Simulation summary

According to DFT (r2SCAN), MgV₂S₆ (C2/m) (+1.5% biaxial strain in the (001) plane) has a volume of 23 Å3/atom. According to BEEF-vdW, HfV₅ (P-3m1) has a volume of 15 Å3/atom. According to rev-vdW-DF2, MgTe (R-3m) (+1% biaxial strain in the (0001) plane) has a volume of 34 Å3/atom. As measured, unstrained MgTe (P63mc) has a volume of 32.42 Å³/atom (diffraction). According to PBEsol+D3(BJ), NaInTe₂ (R-3m) has a volume of 28 Å3/atom. In experiments on NaInTe2 (I4/mcm), the volume is 31.53 Å³/atom (diffraction). According to hybrid DFT (HSE06), Ca₂LaAlO (P4/mmm) has a volume of 24 Å3/atom. According to PET-OMat-S (machine-learned potential), hexagonal Pd2Ge (P-62m) has a volume of 15 Å3/atom. At the optB86b-vdW level, thortveitite-type In₂Si₂O₇ (+1% uniaxial strain along [001]) shows a volume of 12 Å3/atom. Experimentally, unstrained In2Si2O7 (C2/m) has a volume of 11.89 Å³/atom (300 K, diffraction). At the DFT (r2SCAN) level, YAu2Ga3 (P6/mmm) shows a volume of 19 Å3/atom. According to HSE12s, ordered MgZn₀.₂₅Cd₀.₇₅In (P-43m) has a volume of 25 Å3/atom. At the PET-OMat-S (machine-learned potential) level, zinc-blende BeS (F-43m) (+1% uniaxial strain along [001]) shows a volume of 15 Å3/atom. According to PET-OMat-S (machine-learned potential), ordered Ga₀.₂₅Al₀.₇₅N (P-4m2) has a volume of 11 Å3/atom. According to DFT (LDA), Mg3AuGa3Ge2 (P-62m) has a volume of 18 Å3/atom.